## AgMnBi (P4/nmm)
DFT-r2SCAN results
remark: doubtful: it includes the strain energy of another functional's geometry
formation energy: 0.21 eV/atom

## Co3Ni (I4/mmm), -1% uniaxial strain along [110]
MEAM (force field) results
energy relative to the unstrained cell: 0.901 meV/atom
uniaxial stress, positive in tension: -2.669 GPa

## GdAgOSe (P4/nmm)
DFT-PBEsol results
elastic constant C33: 100.9 GPa
elastic constant C44: 32.52 GPa
largest spin moment on one atom: 6.844 μB
Poisson's ratio (Hill average): 0.296
longitudinal speed of sound in a polycrystal: 4.034 km/s
transverse speed of sound in a polycrystal: 2.172 km/s

## Cu3Sn (P63/mmc)
DFT-HSE06 results
computed band gap: 0.00 eV
lab value: Cu3Sn (phase not stated): band gap 0 eV (a metal, no gap)

## Ta7Pd (Pm-3)
DFT-PBEsol results
remark: without LO-TO splitting
highest zone-center phonon: 234 cm-1

## CIN (Pmmn), pressure: 1.5 GPa
PBEsol+D3(BJ) results
remark: without LO-TO splitting
highest zone-center phonon: 2150 cm-1
lab value: CIN (R3m) at ambient pressure: highest zone-centre phonon 2172 cm⁻¹ (78 K, Raman)

## graţianite (MnBi2S4), in the ferromagnetic phase
GW (G₀W₀@r²SCAN) results
computed band gap: 1.59 eV

## Mg6Ir2Ag (P-3m1)
DFT-r2SCAN results
lattice constant a: 4.558 Å
lattice constant c: 8.488 Å
density: 6.937 g/cm³
mean distance to the nearest neighbour: 2.686 Å

## Si2S3Se (P-1), P-1 order with 50% unlike pairs
rev-vdW-DF2 results
volume: 25.1 Å³/atom

## C26H12S8 (P-1), pressure: 1 GPa
DFT (LDA) results
remark: doubtful
hole mass (harmonic mean over directions): 0.897 m_e

## CsBe4P3 (P4/mmm)
DFT-PBEsol results
volume: 16.6 Å³/atom

## SrCo2NiF8 (P2/m)
PBEsol+SOC results
remark: not the ground state
largest spin moment on one atom: 2.706 μB
largest orbital moment on one atom, in size: 0.238 μB

## rhombohedral BaTiO3 (R3m)
r²SCAN+D3(BJ)-ATM results
remark: without LO-TO splitting
highest zone-center phonon: 536 cm-1
lab value: highest zone-centre phonon 522 cm⁻¹ (single crystal, Raman scattering)

## BePb5S4Te2 (P3m1)
DFT-PBEsol results
formation energy: -0.30 eV/atom

## FePt4PdSb (P4/mmm)
DFT (LDA) results
remark: doubtful: it includes the strain energy of another functional's geometry
formation energy: -0.13 eV/atom

## FeIrO4 (I41md)
DFT-HSE06 results
volume: 9.6 Å³/atom